First-principles data

We ran rVV10 on C14H24N2NiO15P4 in C2/c (at 1.5 GPa) and found that its largest spin moment on one atom is 1.588 μB.

We ran GGA-PBEsol on HfTi3Si2C6 in P3m1 (+0.8% axial strain in the [11-20] direction) and found that its mean transverse strain is -0.239 %.

When CaRhFeAsP in Imm2 (under +2.25% shear between [010] and [001]) is calculated with r²SCAN, the mean distance to the nearest neighbour is 2.447 Å, the shortest distance from As to its first shell of neighbours is 2.384 Å and the longest distance from As to its first shell of neighbours is 2.998 Å.

When AgHg2GaSe3S in Cm is calculated with evGW0@r2SCAN, the computed band gap is 0.47 eV.

We ran AM05 on Sc2C in P-3m1 (at 8 GPa) and found that its density of states within about 0.2 eV of the Fermi level is 0.845 states/eV per atom and its mean Fermi velocity is 2.038 10⁵ m/s.

We ran r²SCAN on the strontium iron iridium germanide Sr2FeIr4Ge3 in P-4m2 (-1.5% axial strain in the [110] direction) and found that its volume is 18.5 Å³/atom.

We ran SevenNet-0 (machine-learned potential) on intermetallic Nb4W2CoCu in R-3m and found that its bulk modulus is 209 GPa.

We ran optB88-vdW on BaPbPCl in R3m and found that its bulk modulus is 29 GPa.

Measurements on C6H14N4O4S2 (P-1) find a volume of 10.85 Å³/atom (300 K, diffraction). We ran r2SCAN+D3(BJ)-ATM on C6H14N4O4S2 in P-1 and found that its volume is 10.1 Å³/atom.

When Cd4Zn2S3Te3 in P3m1 is calculated with HSE, the mean electron mass is 0.14 m_e.

When C18H8N4O2 in C2/m is calculated with AK13 (remark: doubtful), the mean electron mass is 3.27 m_e.

When As4Te3S3 in Cm (+2.4% biaxial strain in (001), no Poisson relaxation) is calculated with r2SCAN+D3(BJ) (remark: doubtful), the mean electron mass is 0.28 m_e.

When the cadmium scandium oxide CdSc2O4 in Fd-3m (at 4 GPa) is calculated with r²SCAN, the volume is 12.8 Å³/atom.

We ran DFT-LDA on Li2GeBr4 in I4/mmm and found that its hole mass (harmonic mean over directions) is 0.155 m_e.

We ran r²SCAN on Sc4AsTeSeS in P2/m and found that its volume is 20.9 Å³/atom.

We ran N12 on CdHg4Se5 in I-4 (-4.5% biaxial strain in the (001) plane, other dimensions held) and found that its energy relative to the unstrained cell is 42.45 meV/atom and its mean in-plane stress, positive in tension is -5.546 GPa.

When the gallium cobalt fluoride GaCoF6 in R-3 (-0.75% axial strain in the [0001] direction) is calculated with v2-sregTM, the net moment is 0.50 μB/atom.

When Sn4CdS4Te in I4/m is calculated with sX-LDA, the computed smallest direct gap is 0.889 eV.

When BeCd2SSe2 in Cm is calculated with GGA-PBEsol, the computed smallest direct gap is 1.248 eV.

In the lab, unstrained SnS (Pnma) shows an electron mass of 0.45 m_e (density-of-states, approximate). When beta-SnS (ε_biax = +2% in the (010) plane) is calculated with GGA-PBEsol (remark: doubtful), the mean electron mass is 0.10 m_e.

As measured, GaN (P63mc) has a volume of 11.52 Å³/atom (diffraction). We ran PET-OMat-S (machine-learned potential) on rock salt GaN in Fm-3m and found that its volume is 9.8 Å³/atom.

We ran vdW-DF-cx on AlN in F-43m (at 12 GPa) and found that its mean electron mass is 0.36 m_e.

When intermetallic NiPtAg4Cu10 in Pm (+1.5% axial strain in the [001] direction) is calculated with r²SCAN, the lattice constant a is 4.585 Å, the lattice constant b is 2.677 Å, the lattice constant c is 17.41 Å, the density is 10.30 g/cm³, the mean distance to the nearest neighbour is 2.570 Å and the shortest distance from Ag to its first shell of neighbours is 2.647 Å.

We ran GGA-PBEsol on orthorhombic perovskite KNbO3 (under +4.5% shear between [001] and [100]) (remark: doubtful) and found that its hole mass (harmonic mean over directions) is 1.576 m_e.